formula  symmetry  measured  theory  calculated band gap [eV]
K3HTe  Pm-3m  -  hybrid DFT (HSE06)  3.90
K2NpBr6  P-31m  -  r2SCAN+rVV10  1.65
Sr2Fe2O5  Pbam  Sr2Fe2O5 (Ima2): band gap 2.0 eV (film, optical transmission edge)  hybrid DFT (HSE06)  3.79
LaPS4  I41/acd  -  hybrid DFT (HSE06)  3.54
BaCu3Ti4O12  Im-3  -  DFT (r2SCAN)  1.26
VMo4  R-3m  -  DFT (r2SCAN)  0.00
RbAgPdCl6  P312  -  r2SCAN+rVV10  0.74
Ba2FeInO6  Fm-3m  -  hybrid DFT (HSE06)  0.00
Mg2VI6  P-31m  -  hybrid DFT (HSE06)  3.96
FeAsP  Pmn2_1  -  hybrid DFT (HSE06)  1.41
orthorhombic BaI2  Pnma  -  hybrid DFT (HSE06)  4.19
KGa3I8  C2/m  -  r2SCAN+rVV10  2.08